Simulation summary

With PBE, we obtain for LaScO₃ (space group P3m1) (pressurized to 6 GPa) a V/N of 13.5 Å^3/atom. In experiments on LaScO3 (Pnma) at ambient pressure, the volume is 13.31 Å³/atom (diffraction).
With PET-OMat-S (machine-learned potential), we obtain for Ti₂NbC₂N (space group I4mm) a ΔH_f of -1.06 eV/atom.
With PBEsol, we obtain for Fe₆PtNi (space group P4/mmm) (biaxially strained by -2.25% in the (110) plane) a lattice strain Δd/d_0 of the (110) planes of 3.226 %.
With r2SCAN, we obtain for rutile IrO₂ (biaxially strained by +1% in the (110) plane) a cell parameter a of 4.518 Å, a c lattice constant of 3.210 Å, a theoretical density of 11.37 g/cm3, a mean distance to the closest neighbouring atom of 1.977 Å, a shortest Ir–X distance (X in the first shell) of 1.963 Å and a maximum first-shell Ir–neighbour separation r_max of 2.021 Å. In the lab, unstrained IrO2 (C4 (rutile) type, P42/mnm) shows a = 4.5, c = 3.15 Å. In the lab, unstrained IrO2 (tetragonal, P42/mnm) shows a density of 11.66 g/cm³.
Calculations on B1 ZrN with RPBE yield a single-crystal elastic constant C44 of 114.0 GPa. As measured, it has a C44 of 138 GPa (295 K, neutron scattering).
Calculations on SnGeSe₄ (space group P-3m1) with r²SCAN+D3(BJ) yield a ΔH_f of -0.28 eV/atom.
Calculations on coesite (SiO₂) (space group C2/c) with HSE06@PBE yield a theoretical smallest direct gap of 7.778 eV. In the lab, SiO2 (P42/mnm) shows an optical gap of 8.75 eV (single crystal, 290 K, optical absorption threshold).
Calculations on cubic GeS (space group Fm-3m) with PBE yield a V/N of 20.1 Å^3/atom. Measurements on GeS (Pnma) find a volume of 20.48 Å³/atom (diffraction).
Calculations on In2PAs (space group P3m1) with PET-OMat-S (machine-learned potential) yield a minimum optical phonon frequency ω_min at the Γ point (imaginary modes negative) of 45.68 cm⁻¹.
With PBEsol, we obtain for Ba2ZrSnO6 (space group P4/mmm) a cell parameter a of 4.175 Å, a c lattice constant of 8.278 Å, a theoretical density of 6.683 g/cm3, a mean distance to the closest neighbouring atom of 2.243 Å, a shortest Sn–X distance (X in the first shell) of 2.051 Å and a maximum first-shell Sn–neighbour separation r_max of 2.087 Å.
Calculations on Tl₃CrO₃ (space group I-43m) with PBE+U yield a ΔH_f of -1.05 eV/atom.
With SevenNet-l3i5+D3(BJ) (machine-learned potential), we obtain for Mg₃H₄O₅ (space group P-3m1) (under uniaxial strain of +2% in the [1-100] direction) a V/N of 8.4 Å^3/atom.
Calculations on CuSnO₂ (space group Pm) with r²SCAN+D3(BJ) (remark: doubtful: it includes the strain energy of another functional's geometry) yield a ΔH_f of -1.00 eV/atom.
With LDA, we obtain for Hf₃ZrO₈ (space group P-42m) (biaxially strained by -3.6% in the (001) plane) an E_strained − E_unstrained of 57.92 meV/atom and a mean in-plane stress (negative in compression) of -25.21 GPa.
With LDA, we obtain for Cd2SeTe (space group P3m1) (at 8 GPa) a V/N of 26.8 Å^3/atom.
Calculations on Ti₂NbTa₂C₅ (space group R3m) with PBEsol yield a cell parameter a of 3.107 Å, a c lattice constant of 37.96 Å, a theoretical density of 9.583 g/cm3, a mean distance to the closest neighbouring atom of 2.189 Å, a shortest C–X distance (X in the first shell) of 2.164 Å and a maximum first-shell C–neighbour separation r_max of 2.218 Å.
Calculations on Ti₂N₂O (space group Cmc2₁) (under uniaxial strain of -4.5% in the [100] direction) with PBE yield a V/N of 16.6 Å^3/atom.
Calculations on SrTiN₂ (space group P-6m2) with r2SCAN yield a V/N of 15.8 Å^3/atom.
Calculations on BaSrTiPbO₆ (space group F-43m) with MACE-MPA-0 (machine-learned potential) yield a polycrystalline shear modulus in the Voigt-Reuss-Hill approximation of 66.51 GPa, an E_VRH of 171.3 GPa, a single-crystal elastic constant C11 of 239.8 GPa, a single-crystal elastic constant C12 of 82.22 GPa and a single-crystal elastic constant C44 of 59.37 GPa.
With AM05, we obtain for L21 Ni₂MnSn a theoretical E_gap of 0.00 eV.
With HSE06@PBE, we obtain for W2MoO9 (space group Cmmm) (-1.5% biaxial strain in the (001) plane) a theoretical E_gap of 1.87 eV.
Calculations on simple cubic Sn with PBE yield a V/N of 29.3 Å^3/atom. In the lab, Sn (I41/amd) shows a volume of 27.06 Å³/atom (298 K, diffraction).
With PBEsol, we obtain for Pt₄GeSi₃ (space group Pm) (under uniaxial strain of +1% in the [010] direction) a cell parameter a of 5.604 Å, a b lattice parameter of 3.659 Å, a c lattice constant of 5.950 Å, a theoretical density of 12.76 g/cm3, a mean distance to the closest neighbouring atom of 2.429 Å and a shortest Pt–X distance (X in the first shell) of 2.404 Å.
With PBE+D3(BJ), we obtain for Ga₄TeSe₃ (space group P3m1) (biaxially strained by +0.8% in the (0001) plane) a lattice strain Δd/d_0 of the (0001) planes of -0.529 %.
Calculations on α-Zn3P2 (space group P42/nmc) with PBEsol yield a theoretical E_gap of 0.24 eV. Measurements on Zn3P2 (P42/nmc) find a band gap of 1.5 eV (300 K, direct).
Calculations on WVN₂ (space group P3m1) with LDA (remark: without LO-TO splitting) yield a highest optical phonon frequency at Γ of 767 cm⁻¹.
Calculations on KMgSb (space group P4/nmm) (biaxially strained by -4.5% in the (110) plane) with GW (G0W0@PBE) yield a theoretical smallest direct gap of 2.075 eV.
With PET-MAD-S 1.6 (machine-learned potential), we obtain for YIn₄N₅ (space group I4/m) (biaxially strained by -1.5% in the (001) plane) a V/N of 12.8 Å^3/atom.
Calculations on TiSi₂N₄ (space group R3m) with PBEsol yield a theoretical smallest direct gap of 1.585 eV.
Calculations on TiBiFe₂O₆ (space group R3) (pressurized to 1.5 GPa) with PET-OMat-S (machine-learned potential) (remark: not the ground state) yield a V/N of 12.0 Å^3/atom.
Calculations on alpha-Ti (sheared by +5.4% between the [0001] and [1-100] axes) with PBEsol yield a mean distance to the closest neighbouring atom of 2.769 Å, a shortest Ti–X distance (X in the first shell) of 2.769 Å and a maximum first-shell Ti–neighbour separation r_max of 2.914 Å.
Calculations on Zr₃HfO₈ (space group Amm2) (under uniaxial strain of -1% in the [100] direction) with SevenNet-0 (machine-learned potential) yield a V/N of 11.6 Å^3/atom.